Formula & Space group & Case & Functional & Result & observed \\
\hline
rock-salt cesium fluoride & Fm$\bar{3}$m & pressure: 1 GPa & GGA-PBEsol & unit-cell parameter a 5.888 Å; theoretical density 4.943 g cm⁻³; mean nearest-neighbour (NN) spacing 2.944 Å; minimum first-shell distance around F 2.944 Å; largest F–ligand distance in the first coordination shell 2.944 Å; relative volume variation -3.450 % & CsF (Fm-3m) at ambient pressure: density 4.64 g/cm³ (single crystal); CsF (rock-salt, Fm-3m) at ambient pressure: a = 6 Å \\
antifluorite Li2Se & Fm-3m & -1% uniaxial strain along [111] & GGA-PBEsol & unit-cell parameter a 5.941 Å; theoretical density 2.941 g cm⁻³; mean nearest-neighbour (NN) spacing 2.558 Å; minimum first-shell distance around Se 2.558 Å; largest Se–ligand distance in the first coordination shell 2.577 Å; mean transverse strain ε$_{trans}$ 0.188 % & unstrained Li2Se (antifluorite, Fm-3m): a = 6.002 Å; unstrained Li2Se (fluorite, Fm-3m): density 2.83 g/cm³ (X-ray) \\
Ti$_2$AlC MAX phase & P6$_3$/mmc & (0001) biaxial strain, ε = -0.75% & GGA-PBEsol & unit-cell parameter a 3.015 Å; c lattice constant 13.69 Å; theoretical density 4.152 g cm⁻³; mean nearest-neighbour (NN) spacing 2.278 Å; minimum first-shell distance around Al 2.869 Å; largest Al–ligand distance in the first coordination shell 3.015 Å & unstrained Ti2AlC (211 MAX phase, P63/mmc): density 4.1 g/cm³; unstrained Ti2AlC (P63/mmc): a = 3.062, c = 13.668 Å (X-ray diffraction refinement) \\
half-Heusler lithium zinc arsenide & - & - & GGA-PBEsol & unit-cell parameter a 5.882 Å; theoretical density 4.805 g cm⁻³; mean nearest-neighbour (NN) spacing 2.547 Å; minimum first-shell distance around As 2.547 Å; largest As–ligand distance in the first coordination shell 2.547 Å & a = 5.91 Å (C1), density 4.58 g/cm³ (zincblende) \\
TaSiC$_2$ & P$\bar{4}$m2 & - & r²SCAN & unit-cell parameter a 3.231 Å; c lattice constant 9.358 Å; theoretical density 7.923 g cm⁻³; mean nearest-neighbour (NN) spacing 1.966 Å & - \\
delafossite LaCuO$_2$ & - & pressure: 4 GPa & r²SCAN & unit-cell parameter a 3.795 Å; c lattice constant 16.81 Å; theoretical density 5.572 g cm⁻³; mean nearest-neighbour (NN) spacing 1.945 Å; minimum first-shell distance around O 1.789 Å; largest O–ligand distance in the first coordination shell 1.789 Å & LaCuO2 (R-3m) at ambient pressure: a = 3.83, c = 17.1 Å (diffraction) \\
rock-salt zirconium nitride & Fm$\bar{3}$m & pressure: 2.5 GPa & GGA-PBEsol & unit-cell parameter a 4.541 Å; theoretical density 7.466 g cm⁻³; mean nearest-neighbour (NN) spacing 2.270 Å; minimum first-shell distance around Zr 2.270 Å; largest Zr–ligand distance in the first coordination shell 2.270 Å; relative volume variation -0.907 % & ZrN (fcc, Fm-3m) at ambient pressure: a = 4.577 Å, density 7.09 g/cm³ \\
Al3NP2 & P3m1 & -0.8% biaxial strain in the (11-20) plane & r²SCAN & unit-cell parameter a 3.593 Å; c lattice constant 8.887 Å; theoretical density 2.604 g cm⁻³; mean nearest-neighbour (NN) spacing 2.115 Å; minimum first-shell distance around N 1.882 Å; largest N–ligand distance in the first coordination shell 2.155 Å & - \\